DFT results

[GW (G0W0 from PBE)] cubic ordered Sn₀.₂₅Si₀.₇₅C [P4̄3m]: calculated band-gap energy = 2.46 eV
[PBE] cubic Fe₃S₄ (iron(II,III) sulfide) [Fd3̄m]: V/N = 15.2 Å3/atom; vs measured: volume 17.20 Å³/atom (diffraction)
[r2SCAN] CoRh2O4 [Fd-3m], +2% biaxial strain in the (001) plane: mass density = 6.990 g/cm³, mean NN distance = 2.008 angstrom, shortest center-to-vertex distance in the O coordination polyhedron = 1.991 angstrom, maximum distance from O to its first-shell neighbors = 2.067 angstrom, (001) out-of-plane strain = -2.369 %
[PET-OMat-S (machine-learned potential)] CuPt-type PtAg: V/N = 16.4 Å3/atom
[PBE] trigonal barium disilicide [P3̄m1]: V/N = 25.7 Å3/atom; vs measured: volume 25.20 Å³/atom (diffraction)
[r2SCAN] HfZr3O8 [C222] (remark: doubtful): hole effective mass (harmonic mean over directions) = 1.153 m₀
[GFN1-xTB (tight binding)] tungstenite (tungsten disulfide) [P6₃/mmc] (remark: without LO-TO splitting): highest phonon wavenumber at q = 0 (without LO–TO splitting) = 450 cm-1; vs measured: highest zone-centre phonon 438 cm⁻¹ (at 300 K, by infrared reflectance, on a pressed pellet)
[PBE0] orthorhombic PbTiO₃ (lead titanate) [Amm2]: calculated Eg^dir = 4.433 eV
[PBEsol] cubic Cu (copper) [Fm3̄m] (remark: doubtful): longitudinal wave speed cL in a polycrystal = 5.287 km/s, isotropic aggregate VS = 2.564 km/s, Debye temperature from elastic wave velocities = 382.6 K; vs measured: longitudinal speed of sound 5.01 km/s (approximate), transverse speed of sound 2.33 km/s (annealed), Debye temperature 343 K (low-temperature value)
[vdW-DF-cx] trigonal Bi₂Se [P3̄m1]: formation energy per atom = -0.19 eV atom⁻¹
[SevenNet-0 (machine-learned potential)] monoclinic InSbOF₅ [C2/m] (remark: without LO-TO splitting): highest phonon wavenumber at q = 0 (without LO–TO splitting) = 650 cm-1
[revPBE] tetragonal ordered Si₀.₅Ge₀.₂₅Sn₀.₂₅ [P4̄m2], +2% biaxial strain in the (001) plane: V/N = 26.3 Å3/atom
[PET-OMat-S (machine-learned potential)] delta-tungsten mononitride [P6̄m2], +1% uniaxial strain along [1-100]: lowest q = 0 optical phonon frequency ν_opt (minus sign if imaginary) = 324.5 cm-1
[PET-OMAD-S+D3(BJ) (machine-learned potential)] rhombohedral Bi₂Te₂S [R3̄m], +3.6% biaxial strain in the (0001) plane, other dimensions held: E_strained − E_unstrained = 22.68 meV/atom, mean in-plane normal stress in the tension-positive convention = 3.240 GPa
[SevenNet-l3i5 (machine-learned potential)] In2GaAlS5O [Cm]: G_Hill = 21.03 GPa, Hill-averaged Young's modulus = 56.81 GPa, Poisson's ratio (Voigt–Reuss–Hill average) = 0.351, longitudinal wave speed cL in a polycrystal = 4.679 km/s, isotropic aggregate VS = 2.244 km/s, Debye temperature from elastic wave velocities = 276.8 K
[SevenNet-l3i5 (machine-learned potential)] cubic La₃AlC [Pm3̄m], +2.4% shear strain between [110] and [001]: E_strained − E_unstrained = 1.120 meV/atom, shear stress τ = 0.530 GPa
[LDA] WC-type MoN [P-6m2], +2.4% biaxial strain in the (0001) plane, other dimensions held: lowest q = 0 optical phonon frequency ν_opt (minus sign if imaginary) = 468.7 cm-1
[HSE06] zinc-blende silicon carbide: calculated Eg^dir = 5.829 eV; vs measured: smallest direct gap 6.0 eV (3C, 298 K)
[PBEsol] rhombohedral B₂CS [R3m], -2.4% biaxial strain in the (11-20) plane: unit-cell edge length a = 2.844 angstrom, unit-cell edge length c = 14.46 angstrom, mass density = 3.182 g/cm³, mean NN distance = 1.661 angstrom, shortest center-to-vertex distance in the C coordination polyhedron = 1.559 angstrom, maximum distance from C to its first-shell neighbors = 1.700 angstrom
[PBEsol] trigonal ordered Ge₀.₂₅Si₀.₇₅O₂ [P321]: energy difference ΔE with respect to the P3 ordered configuration = -4.312 meV/atom
[PBEsol] rhombohedral ordered Mg₀.₅Cd₀.₅SnO₃ [R3]: electron effective mass m* = 0.22 m₀
[PBEsol] monoclinic MgMnTe₄ [P2₁/c]: magnetic moment per atom = 0.18 Bohr magnetons per atom
[LDA] rhombohedral CuZnO₂ [R3m]: electronic density of states near the Fermi level (within about 0.2 eV) = 0.646 states/eV per atom
[Tersoff (force field)] trigonal SiC₂ (silicon dicarbide) [P3̄m1], -1% biaxial strain in the (0001) plane: lowest q = 0 optical phonon frequency ν_opt (minus sign if imaginary) = 263.9 cm-1
[PBEsol] orthorhombic barium chloride: mass density = 4.049 g/cm³, mean NN distance = 3.089 angstrom, unit-cell edge length a = 7.782 angstrom, b-axis lattice constant = 4.687 angstrom, unit-cell edge length c = 9.366 angstrom, ⟨dNN⟩ (Ba site, 7-fold coordination) = 3.125 angstrom; vs measured: density 3.86 g/cm³ (orthorhombic, 298 K), a = 7.878, b = 4.731, c = 9.415 Å (diffraction, on the paper's own axes)
[LDA] monoclinic Nb₃TiO₈ [P2/m], +0.75% uniaxial strain along [001]: calculated band-gap energy = 0.00 eV
[PBE+D3(BJ)] diamond (carbon), +2% biaxial strain in the (001) plane, other dimensions held: lowest q = 0 optical phonon frequency ν_opt (minus sign if imaginary) = 1250 cm-1
[PBEsol] hexagonal LiTaF₃ [P6₃/mmc]: V/N = 17.1 Å3/atom
[rev-vdW-DF2] trigonal ScGe₂SbS₅ [P3m1], +1% biaxial strain in the (0001) plane: V/N = 21.6 Å3/atom
[PBE] rhombohedral LaBi₂ScO₆ [R3]: mass density = 7.258 g/cm³, mean NN distance = 2.213 angstrom, unit-cell edge length a = 6.039 angstrom, unit-cell edge length c = 15.16 angstrom, ⟨dNN⟩ (Sc site, 6-fold coordination) = 2.176 angstrom
[HSE06] hexagonal CdS (cadmium sulfide) [P6₃mc], on the lattice of CdSe: calculated Eg^dir = 1.935 eV; vs measured: unstrained CdS (P63mc): band gap 2.4 eV (bulk)
[r²SCAN+D3(BJ)] monoclinic ordered In₀.₅Ga₀.₅N [Cm], -4.5% uniaxial strain along [001], other dimensions held: hole effective mass (harmonic mean over directions) = 0.303 m₀